Computed values

PET-OMAD-S (machine-learned potential) predicts that Na2MgGeO4 (space group C2/m) (-1.5% biaxial strain in the (001) plane) has a volume of 10.1 Å³/atom.

MACE-MPA-0 (machine-learned potential) predicts that TiHfPb2O6 (space group No. 160) has a volume of 13.7 Å³/atom.

PET-MAD-S 1.6 (machine-learned potential) predicts that Ti7ZrN4 (space group No. 38) has a volume of 12.8 Å³/atom.

PET-MAD-S 1.6+D3(BJ) (machine-learned potential) gives GaBNAs (space group No. 187) (pressure: 2 GPa) a volume of 16.2 Å³/atom.

RPBE+D3 gives InLaLi2 (space group No. 225) a volume of 23.0 Å³/atom.

Experimentally, Al2MgS4 (Pnma) has a volume of 19.10 Å³/atom (diffraction). PET-OMat-S (machine-learned potential) predicts that spinel Al2MgS4 has a volume of 19.2 Å³/atom.

DFT (PBE) gives Al2GaScN4 (space group No. 6) (+0.8% isotropic strain within the (001) plane) a volume of 12.0 Å³/atom.

PBE+D3(BJ) gives NaRbO8Br2 (space group No. 160) a volume of 21.0 Å³/atom.

DFT (PBEsol) predicts that Hf4N3 (space group I4/mmm) (+1% biaxial strain in the (001) plane) has a volume of 13.2 Å³/atom.

PET-OMat-S (machine-learned potential) gives Pb3Ru4Si (space group No. 146) a volume of 18.1 Å³/atom.

r2SCAN+D4 gives In4Se3S (space group No. 156) a volume of 29.0 Å³/atom.

DFT (PBEsol) gives NbHfPb2O6 (space group No. 123) a volume of 13.5 Å³/atom.

MACE-MPA-0 (machine-learned potential) gives HfSe2 (space group No. 225) a volume of 23.5 Å³/atom.

DFT (PBE) predicts that Al2Cu4Pt (space group No. 160) has a volume of 13.6 Å³/atom.

Measurements on InN (P63mc) find a volume of 15.39 Å³/atom (diffraction). DFT-LDA predicts that hexagonal InN has a volume of 14.9 Å³/atom.

Experimentally, unstrained Ga2HgS4 (I-4) has a volume of 22.21 Å³/atom (diffraction). DFT (PBE) predicts that defect chalcopyrite Ga2HgS4 (-1% strain applied along the [001] axis) has a volume of 23.9 Å³/atom.